{"compound": "rhombohedral SrNiMn2", "space_group": "R3m, no. 160", "method": "HSE06", "remark": "not the ground state", "volume [Å³ per atom]": 24.1}
{"compound": "hexagonal Ta2Ti3N5", "space_group": "P-6m2, no. 187", "method": "PET-OMat-S (machine-learned potential)", "volume [Å³ per atom]": 10.3}
{"compound": "rhombohedral Sr2CuAl", "space_group": "R3m, no. 160", "method": "r2SCAN", "volume [Å³ per atom]": 34.5}
{"compound": "Ca4Se3Te", "space_group": "I4/mmm", "method": "PBEsol", "volume [Å³ per atom]": 26.8}
{"compound": "Ba2LuO3Cl", "space_group": "P4/nmm", "method": "PBEsol", "volume [Å³ per atom]": 19.3}
{"compound": "Sr2AuSb", "space_group": "Amm2", "method": "r2SCAN", "volume [Å³ per atom]": 32.2}
{"compound": "orthorhombic ordered RbKSe0.5S0.5", "space_group": "Pmn21, no. 31", "system": "ε_biax = +0.5% in the (010) plane", "method": "r2SCAN", "volume [Å³ per atom]": 34.5}
{"compound": "orthorhombic InAl2P2N", "space_group": "Imm2, no. 44", "method": "PET-OMAD-S (machine-learned potential)", "volume [Å³ per atom]": 18.2}
{"compound": "tetragonal Ti2ZrNi4Sb4", "space_group": "I-42m, no. 121", "method": "HSE06", "volume [Å³ per atom]": 18.7}
{"compound": "trigonal HfPtSSe3", "space_group": "P3m1, no. 156", "system": "ε_biax = +1.5% in the (0001) plane", "method": "r²SCAN+D3(BJ)", "volume [Å³ per atom]": 23.3}
{"compound": "RuAsTe", "space_group": "P21/c", "method": "MACE-MPA-0 (machine-learned potential)", "volume [Å³ per atom]": 20.3}
{"compound": "tetragonal ordered Mg0.5Cd0.25Zn0.25O", "space_group": "P-4m2, no. 115", "method": "BLYP", "volume [Å³ per atom]": 13.7}
{"compound": "trigonal Sn2Bi2STe4", "space_group": "P-3m1, no. 164", "method": "LDA", "volume [Å³ per atom]": 30.2}
{"compound": "rhombohedral ordered Si2.5Ge1.5C", "space_group": "R3m, no. 160", "system": "pressure: 6 GPa", "method": "optPBE-vdW", "volume [Å³ per atom]": 16.1}
{"compound": "monoclinic CdHg3Zn2Se6", "space_group": "Cm, no. 8", "method": "Stillinger-Weber (force field)", "volume [Å³ per atom]": 26.1}
{"compound": "hexagonal Li3P", "measured": "volume 14.63 Å³/atom (167 K, diffraction)", "method": "LDA", "volume [Å³ per atom]": 13.7}
{"compound": "Ba3Sr", "space_group": "Pm-3m", "method": "HSE06", "volume [Å³ per atom]": 66.1}
{"compound": "monoclinic HfTi2O6", "space_group": "Cm, no. 8", "method": "MACE-MPA-0 (machine-learned potential)", "volume [Å³ per atom]": 12.1}
{"compound": "cubic SrF2", "space_group": "Fm-3m", "system": "started as fluorite", "measured": "volume 16.26 Å³/atom (diffraction)", "method": "r2SCAN", "volume [Å³ per atom]": 16.2}
{"compound": "tetragonal MnZn2CoSe4", "space_group": "P-42m, no. 111", "system": "under uniaxial strain of +0.75% in the [001] direction", "method": "MACE-MPA-0 (machine-learned potential)", "remark": "doubtful: it relaxed to a cell whose proportions differ from the given one's by over 8%", "volume [Å³ per atom]": 23.2}
{"compound": "orthorhombic IrPdSi2", "space_group": "Pmc21, no. 26", "method": "optB86b-vdW", "volume [Å³ per atom]": 14.7}
{"compound": "triclinic Ag2LiAsTeSe3", "space_group": "P1, no. 1", "method": "r2SCAN", "volume [Å³ per atom]": 26.1}
{"compound": "cubic ScPtPdIn", "space_group": "F-43m, no. 216", "method": "r²SCAN+rVV10", "volume [Å³ per atom]": 17.2}
{"compound": "2H-WSe2", "space_group": "P63/mmc", "system": "at 1.5 GPa", "measured": "WSe2 (P63/mmc) at ambient pressure: volume 20.26 Å³/atom (diffraction)", "method": "r²SCAN+D3(BJ)", "volume [Å³ per atom]": 19.9}